* MoSeTe, sheet, -2.4% biaxial strain in its plane: DFT (PBEsol) (remark: without LO-TO splitting) top optical phonon 332 cm-1
* Sb5Al2P2As5 (space group R3m): MACE-MPA-0 (machine-learned potential) (remark: without LO-TO splitting) top optical phonon 362 cm-1
* δ-WN, -1% (11-20) biaxial strain: DFT (PBE) (remark: without LO-TO splitting) top optical phonon 482 cm-1
* K2PtCl6-type TiRb2Cl6, in the unit cell of K2TiCl6: DFT (PBEsol) (remark: without LO-TO splitting) top optical phonon 334 cm-1
* zinc-blende GaN (space group F-43m): GFN1-xTB (tight binding) (remark: without LO-TO splitting) top optical phonon 409 cm-1; vs expt.: highest zone-centre phonon 552 cm⁻¹
* PbSeO3 (space group P21/m), +1.6% biaxial strain in the (001) plane, other dimensions held: rVV10 (remark: without LO-TO splitting) top optical phonon 720 cm-1
* intermetallic Fe4Co3Ni (space group No. 123): MACE-MPA-0 (machine-learned potential) (remark: without LO-TO splitting) top optical phonon 263 cm-1
* pyrite-type FeTe2 (space group No. 205): MACE-MPA-0 (machine-learned potential) (remark: without LO-TO splitting) top optical phonon 238 cm-1
* MoSe2 (molybdenum selenide), two-dimensional (2D) nanosheet, -0.5% in-plane biaxial strain: Stillinger-Weber (force field) (remark: without LO-TO splitting) top optical phonon 403 cm-1
* MgZn3O4 (space group P3m1), +1% biaxial strain in the (0001) plane: DFT (PBE) (remark: without LO-TO splitting) top optical phonon 561 cm-1
* YGaAl2N4 (yttrium gallium aluminum nitride) (space group No. 10): SevenNet-l3i5 (machine-learned potential) (remark: without LO-TO splitting) top optical phonon 754 cm-1
* MgYLuO4 (magnesium yttrium lutetium oxide) (space group No. 107): SevenNet-0 (machine-learned potential) (remark: without LO-TO splitting) top optical phonon 828 cm-1
* AlN (aluminum nitride), two-dimensional (2D) nanosheet, -1.6% in-plane biaxial strain: PET-OMat-S (machine-learned potential) (remark: without LO-TO splitting) top optical phonon 921 cm-1
* Sn3Si3N8 (space group No. 6): PET-OMat-S (machine-learned potential) (remark: without LO-TO splitting) top optical phonon 950 cm-1
* Cu4In3AlO8 (copper indium aluminum oxide) (space group No. 12): SevenNet-l3i5 (machine-learned potential) (remark: without LO-TO splitting) top optical phonon 668 cm-1
* intermetallic Ni4AuCuSn2 (space group No. 166): PET-OMat-S (machine-learned potential) (remark: without LO-TO splitting) top optical phonon 210 cm-1
* InAlSb2 (indium aluminum antimonide) (space group No. 115), -0.75% (001) biaxial strain: DFT (PBEsol) (remark: without LO-TO splitting) top optical phonon 313 cm-1
* rock-salt ScP (space group Fm-3m): DFT (PBEsol) (remark: without LO-TO splitting) top optical phonon 323 cm-1
* MgSc2C2 (magnesium scandium carbide) (space group No. 187), +1% (0001) biaxial strain: MACE-MPA-0 (machine-learned potential) (remark: without LO-TO splitting) top optical phonon 536 cm-1
* InGa4AlP6 (space group R3), +2% biaxial strain in the (0001) plane, other dimensions held: DFT (PBEsol) (remark: without LO-TO splitting) top optical phonon 410 cm-1
* L12-ordered Fe3Pt: PET-OMat-S (machine-learned potential) (remark: without LO-TO splitting) top optical phonon 264 cm-1
* CaTiO3 (calcium titanium oxide) (space group No. 99), in the unit cell of PbTiO3: DFT (PBE) (remark: without LO-TO splitting) top optical phonon 744 cm-1
* K3Cl2Br (space group No. 164), +2% (0001) biaxial strain: DFT (PBEsol) (remark: without LO-TO splitting) top optical phonon 141 cm-1
* α-WO3 (space group No. 129), -1.5% (110) biaxial strain: DFT (PBEsol) (remark: without LO-TO splitting) top optical phonon 1088 cm-1
* LiC6 (space group P6/mmm), +3% biaxial strain in the (0001) plane: DFT (PBE) (remark: without LO-TO splitting) top optical phonon 1213 cm-1; vs expt.: unstrained LiC6 (P6/mmm): highest zone-centre phonon 1595 cm⁻¹ (Raman)
* Ge6SSe3Te2 (space group No. 12): DFT (PBEsol) (remark: without LO-TO splitting) top optical phonon 184 cm-1
* VN (vanadium nitride) (space group No. 187), in the unit cell of TaN: r2SCAN meta-GGA (remark: without LO-TO splitting) top optical phonon 384 cm-1
* MgCdS2 (magnesium cadmium sulfide) (space group No. 156): PET-MAD-S 1.6 (machine-learned potential) (remark: without LO-TO splitting) top optical phonon 332 cm-1
* stannite SnZnCu2Se4, +1% (100) biaxial strain: PET-MAD-S 1.6 (machine-learned potential) (remark: without LO-TO splitting) top optical phonon 214 cm-1; vs expt.: unstrained SnZnCu2Se4 (I-4): highest zone-centre phonon 236 cm⁻¹ (powder, Raman)
* CaSrTi2O6 (calcium strontium titanium oxide) (space group No. 38): r2SCAN meta-GGA (remark: without LO-TO splitting) top optical phonon 788 cm-1
* GaAlSb2 (space group P3m1), +1% biaxial strain in the (11-20) plane: MACE-MPA-0 (machine-learned potential) (remark: without LO-TO splitting) top optical phonon 274 cm-1
* rock-salt YAs (space group Fm-3m): MACE-MPA-0 (machine-learned potential) (remark: without LO-TO splitting) top optical phonon 165 cm-1